Computed values

WSTe (R3m)
functional: HSEsol
calculated minimum direct band gap: 2.249 eV

In₄Ga₂TeSe₅ (Cm), isolated sheet, 2L
functional: r2SCAN+rVV10
calculated minimum direct band gap: 1.340 eV

GeP (C2/m), sheet, 1 layer
functional: DFT-PBEsol
calculated minimum direct band gap: 1.710 eV
measured: bulk GeP (C2/m): band gap 0.9 eV

Ga₂AlAs₃(010) surface (Imm2), 18.3 Å thick layer
functional: DFT-PBE
calculated minimum direct band gap: 1.045 eV

GeSnO₄ (P2₁/c)
functional: HSE06@PBE
calculated minimum direct band gap: 2.472 eV

SnSiGe2 (I-42d), (110) surface, 6.3 Å film, hydrogen-capped
functional: HSE06@PBE
calculated minimum direct band gap: 2.030 eV

BiInSe₃ (P2₁/m), isolated sheet, 1L
functional: PBE0@PBE
calculated minimum direct band gap: 1.692 eV

MgZn₂Te₃(112̄0) surface (P3m1), 8.7 Å thick layer
functional: HSE06@PBE
calculated minimum direct band gap: 2.842 eV

ZnGeO₃ ilmenite
functional: DFT (LDA)
calculated minimum direct band gap: 2.230 eV

Mo2S3Se (Pmn21)
functional: DFT (LDA)
calculated minimum direct band gap: 1.245 eV

CuPt-ordered In₂PAs(112̄0) surface, 6.3 Å thick layer
functional: HSE06@PBE
calculated minimum direct band gap: 1.385 eV

α-quartz SiO₂(0001) surface (P3₂21), 9.1 Å thick layer
functional: rSCAN
calculated minimum direct band gap: 4.326 eV
measured: bulk SiO2 (P42/mnm): optical gap 8.75 eV (single crystal, 290 K, optical absorption threshold)

rutile TiO2 (P42/mnm), (100) surface, 4.6 Å film
functional: HSEsol
calculated minimum direct band gap: 4.912 eV
measured: bulk TiO2 (rutile, P42/mnm): smallest direct gap 3.2 eV

Sc₅InN₆(100) surface (C2/m), 9.6 Å thick layer
functional: optB88-vdW
calculated minimum direct band gap: 0.826 eV

CdHgZn3S5 (R3m), (11-20) surface, 7.8 Å film
functional: rev-vdW-DF2
calculated minimum direct band gap: 1.692 eV

Ga2Al3P2As3 (R3m)
functional: DFT-PBEsol
calculated minimum direct band gap: 1.202 eV